RuBiO$_3$ (space group R$\bar{3}$, no. 148) by PBE+D3(BJ) → net spin moment 0.2 μB/atom
GeSi$_2$O$_6$ (space group C222, no. 21), -0.8% biaxial strain in the (001) plane by HSE06@PBE → calculated minimum direct band gap 6.640 eV
MgS (magnesium monosulfide) (space group P6$_3$mc, no. 186), +3% biaxial strain in the (0001) plane by PBEsol → lattice parameter a 4.121 Å, c-axis length 25.31 Å, ρ 2.011 g/cc, nearest-neighbor distance averaged over all atoms 2.455 Å, shortest Mg–neighbor distance in the first coordination shell 2.445 Å, distance from magnesium to the furthest atom in its first coordination sphere 2.485 Å [measured: unstrained MgS (NaCl type, Fm-3m): density 2.66 g/cm³]
W$_3$S$_4$Se$_2$, freestanding sheet, +2.4% biaxial strain in its plane by CHGNet 0.3.0 (machine-learned potential) → ΔE vs. the undeformed cell 13.99 meV atom⁻¹, mean in-plane stress (σ$_{xx}$ + σ$_{yy}$)/2 (negative in compression) 2.930 N/m
ordered In$_{0.5}$Ga$_{0.5}$P (space group Pmn2$_1$, no. 31), -0.75% biaxial strain in the (001) plane by PBE (remark: doubtful) → average high-frequency dielectric constant 11.13, orientationally averaged refractive index in the long-wavelength limit 3.336
ordered NbW$_{0.5}$Mo$_{0.5}$ (space group Pmm2, no. 25), at 8 GPa by WC → calculated bandgap energy 0.0 eV
PdPtGe2 (space group P4mm), started as P4mm by PBE → formation energy from the elements -0.4 eV/atom
PbSi$_5$ (space group P$\bar{1}$, no. 2) by PET-OMat-S (machine-learned potential) (remark: without LO-TO splitting) → highest optical phonon frequency at Γ 489 cm-1
BaPbTi$_2$O$_6$ (space group Pmm2, no. 25), +1.6% biaxial strain in the (010) plane by PBEsol → distance from lead to the furthest atom in its first coordination sphere 2.833 Å, strain component in the direction normal to (010) -1.034 %
TlInSeTe (space group Ima2, no. 46) by GW (G₀W₀@PBE) → calculated minimum direct band gap 0.930 eV
CuBr-IV (space group P4/nmm) by PET-MAD-S 1.6+D3(BJ) (machine-learned potential) → cell volume per atom 21 Å³/atom [measured: CuBr (F-43m): volume 23.03 Å³/atom (diffraction)]
AuScTe$_2$ (space group R3m, no. 160) by r²SCAN (remark: doubtful: it includes the strain energy of another functional's geometry) → formation energy from the elements -0.7 eV/atom